DFT results

Within a learned potential, on a structure that the potential relaxed and DFT didn't, LiTlGaF5 [P4/nmm] is found to have a MLIP-relaxed volume (no DFT relaxation) of 12.18 Å³ per atom, a MLIP formation energy (MLIP-relaxed structure, no DFT relaxation) of -2.596 eV atom⁻¹ and a MLIP energy above competing phases (MLIP-relaxed structure, no DFT relaxation) of 164 meV per atom.
CoAg₈O [P4/nmm] was studied in a learned potential, on a structure that the potential relaxed and DFT didn't, where its MLIP-relaxed volume (no DFT relaxation) equals 15.49 Å³ per atom, its MLIP formation energy (MLIP-relaxed structure, no DFT relaxation) equals -0.182 eV atom⁻¹ and its MLIP energy above competing phases (MLIP-relaxed structure, no DFT relaxation) equals 64 meV per atom.
Within a learned potential, on a structure that the potential relaxed and DFT didn't, LaB2N3 [Cmc21] is found to have a MLIP-relaxed volume (no DFT relaxation) of 12.26 Å³ per atom, a MLIP formation energy (MLIP-relaxed structure, no DFT relaxation) of -1.349 eV atom⁻¹ and a MLIP energy above competing phases (MLIP-relaxed structure, no DFT relaxation) of 86 meV per atom.
Within a learned potential, on a structure that the potential relaxed and DFT didn't, Sr7Ti2O11 [C2/m] is found to have a MLIP-relaxed volume (no DFT relaxation) of 14.64 Å³ per atom, a MLIP formation energy (MLIP-relaxed structure, no DFT relaxation) of -3.251 eV atom⁻¹ and a MLIP energy above competing phases (MLIP-relaxed structure, no DFT relaxation) of 43 meV per atom.
Within a learned potential, on a structure that the potential relaxed and DFT didn't, NaCoGeO₄ [Pm] is found to have a MLIP-relaxed volume (no DFT relaxation) of 9.20 Å³ per atom, a MLIP formation energy (MLIP-relaxed structure, no DFT relaxation) of -1.731 eV atom⁻¹ and a MLIP energy above competing phases (MLIP-relaxed structure, no DFT relaxation) of 73 meV per atom.
Within a learned potential, on a structure that the potential relaxed and DFT didn't, Ni₈PbBi [Cm] is found to have a MLIP-relaxed volume (no DFT relaxation) of 14.55 Å³ per atom, a MLIP formation energy (MLIP-relaxed structure, no DFT relaxation) of 0.068 eV atom⁻¹ and a MLIP energy above competing phases (MLIP-relaxed structure, no DFT relaxation) of 73 meV per atom.
LaTiOsO6 [C2/c] was studied in a learned potential, on a structure that the potential relaxed and DFT didn't, where its MLIP-relaxed volume (no DFT relaxation) equals 12.72 Å³ per atom, its MLIP formation energy (MLIP-relaxed structure, no DFT relaxation) equals -2.525 eV atom⁻¹ and its MLIP energy above competing phases (MLIP-relaxed structure, no DFT relaxation) equals 76 meV per atom.
Within a learned potential, on a structure that the potential relaxed and DFT didn't, Li₃RhO₃ [P1] is found to have a MLIP-relaxed volume (no DFT relaxation) of 8.66 Å³ per atom, a MLIP formation energy (MLIP-relaxed structure, no DFT relaxation) of -1.704 eV atom⁻¹ and a MLIP energy above competing phases (MLIP-relaxed structure, no DFT relaxation) of 25 meV per atom.
cobalt(II) tantalate (CoTa₂O₆) [Fddd] was studied in a learned potential, on a structure that the potential relaxed and DFT didn't, where its MLIP-relaxed volume (no DFT relaxation) equals 12.50 Å³ per atom, its MLIP formation energy (MLIP-relaxed structure, no DFT relaxation) equals -2.697 eV atom⁻¹ and its MLIP energy above competing phases (MLIP-relaxed structure, no DFT relaxation) equals 39 meV per atom. Experiment gives CoTa2O6 (P42/mnm) a volume of 11.43 Å³/atom (diffraction).
Li₇PNF [P1] was studied in a learned potential, on a structure that the potential relaxed and DFT didn't, where its MLIP-relaxed volume (no DFT relaxation) equals 12.19 Å³ per atom, its MLIP formation energy (MLIP-relaxed structure, no DFT relaxation) equals -1.056 eV atom⁻¹ and its MLIP energy above competing phases (MLIP-relaxed structure, no DFT relaxation) equals 92 meV per atom.
Within a learned potential, on a structure that the potential relaxed and DFT didn't, Be2PN3 [Imm2] is found to have a MLIP-relaxed volume (no DFT relaxation) of 7.69 Å³ per atom, a MLIP formation energy (MLIP-relaxed structure, no DFT relaxation) of -1.134 eV atom⁻¹ and a MLIP energy above competing phases (MLIP-relaxed structure, no DFT relaxation) of 18 meV per atom.
Sr2GeN2 [Imm2] was studied in a learned potential, on a structure that the potential relaxed and DFT didn't, where its MLIP-relaxed volume (no DFT relaxation) equals 19.46 Å³ per atom, its MLIP formation energy (MLIP-relaxed structure, no DFT relaxation) equals -0.594 eV atom⁻¹ and its MLIP energy above competing phases (MLIP-relaxed structure, no DFT relaxation) equals 172 meV per atom. As measured, Sr2GeN2 (P42/mbc) has a volume of 18.74 Å³/atom (diffraction).
Within a learned potential, on a structure that the potential relaxed and DFT didn't, Li₇NbSi₂O₁₀ [P-1] is found to have a MLIP-relaxed volume (no DFT relaxation) of 9.78 Å³ per atom, a MLIP formation energy (MLIP-relaxed structure, no DFT relaxation) of -2.696 eV atom⁻¹ and a MLIP energy above competing phases (MLIP-relaxed structure, no DFT relaxation) of 98 meV per atom.
hexasodium disilicate (Na₆Si₂O₇) [P-1] was studied in a learned potential, on a structure that the potential relaxed and DFT didn't, where its MLIP-relaxed volume (no DFT relaxation) equals 12.87 Å³ per atom, its MLIP formation energy (MLIP-relaxed structure, no DFT relaxation) equals -2.435 eV atom⁻¹ and its MLIP energy above competing phases (MLIP-relaxed structure, no DFT relaxation) equals 64 meV per atom. Measurements on Na6Si2O7 (phase not stated) find a formation enthalpy of -3583 kJ/mol (298 K).
CsFeSO₅ [C2] was studied in a learned potential, on a structure that the potential relaxed and DFT didn't, where its MLIP-relaxed volume (no DFT relaxation) equals 19.89 Å³ per atom, its MLIP formation energy (MLIP-relaxed structure, no DFT relaxation) equals -1.796 eV atom⁻¹ and its MLIP energy above competing phases (MLIP-relaxed structure, no DFT relaxation) equals 106 meV per atom.
BaCoP [P6₃/mmc] was studied in a learned potential, on a structure that the potential relaxed and DFT didn't, where its MLIP-relaxed volume (no DFT relaxation) equals 22.06 Å³ per atom, its MLIP formation energy (MLIP-relaxed structure, no DFT relaxation) equals -0.676 eV atom⁻¹ and its MLIP energy above competing phases (MLIP-relaxed structure, no DFT relaxation) equals 195 meV per atom.
Li2CaC2O6 [P-3] was studied in a learned potential, on a structure that the potential relaxed and DFT didn't, where its MLIP-relaxed volume (no DFT relaxation) equals 11.51 Å³ per atom, its MLIP formation energy (MLIP-relaxed structure, no DFT relaxation) equals -2.249 eV atom⁻¹ and its MLIP energy above competing phases (MLIP-relaxed structure, no DFT relaxation) equals 65 meV per atom.
Within a learned potential, on a structure that the potential relaxed and DFT didn't, BiZn₃O₃F₃ [P6₃/m] is found to have a MLIP-relaxed volume (no DFT relaxation) of 12.68 Å³ per atom, a MLIP formation energy (MLIP-relaxed structure, no DFT relaxation) of -1.946 eV atom⁻¹ and a MLIP energy above competing phases (MLIP-relaxed structure, no DFT relaxation) of 109 meV per atom.
Within a learned potential, on a structure that the potential relaxed and DFT didn't, CsC₈P [C2/m] is found to have a MLIP-relaxed volume (no DFT relaxation) of 17.13 Å³ per atom, a MLIP formation energy (MLIP-relaxed structure, no DFT relaxation) of -0.020 eV atom⁻¹ and a MLIP energy above competing phases (MLIP-relaxed structure, no DFT relaxation) of 93 meV per atom.
Within a learned potential, on a structure that the potential relaxed and DFT didn't, K4Mn2Mo2O11 [Cmcm] is found to have a MLIP-relaxed volume (no DFT relaxation) of 15.30 Å³ per atom, a MLIP formation energy (MLIP-relaxed structure, no DFT relaxation) of -2.049 eV atom⁻¹ and a MLIP energy above competing phases (MLIP-relaxed structure, no DFT relaxation) of 133 meV per atom.
Within a learned potential, on a structure that the potential relaxed and DFT didn't, Y3NiSn3Ge3 [Cmcm] is found to have a MLIP-relaxed volume (no DFT relaxation) of 21.63 Å³ per atom, a MLIP formation energy (MLIP-relaxed structure, no DFT relaxation) of -0.688 eV atom⁻¹ and a MLIP energy above competing phases (MLIP-relaxed structure, no DFT relaxation) of 37 meV per atom.
Rb3YCl6 [C2/m] was studied in a learned potential, on a structure that the potential relaxed and DFT didn't, where its MLIP-relaxed volume (no DFT relaxation) equals 36.28 Å³ per atom, its MLIP formation energy (MLIP-relaxed structure, no DFT relaxation) equals -2.398 eV atom⁻¹ and its MLIP energy above competing phases (MLIP-relaxed structure, no DFT relaxation) equals 89 meV per atom.
Within a learned potential, on a structure that the potential relaxed and DFT didn't, RbMnO₂ [P2₁/c] is found to have a MLIP-relaxed volume (no DFT relaxation) of 13.43 Å³ per atom, a MLIP formation energy (MLIP-relaxed structure, no DFT relaxation) of -1.820 eV atom⁻¹ and a MLIP energy above competing phases (MLIP-relaxed structure, no DFT relaxation) of 126 meV per atom.
Within a learned potential, on a structure that the potential relaxed and DFT didn't, Tm₂Ni₃Al [P6₃/mmc] is found to have a MLIP-relaxed volume (no DFT relaxation) of 15.70 Å³ per atom, a MLIP formation energy (MLIP-relaxed structure, no DFT relaxation) of -0.544 eV atom⁻¹ and a MLIP energy above competing phases (MLIP-relaxed structure, no DFT relaxation) of 13 meV per atom.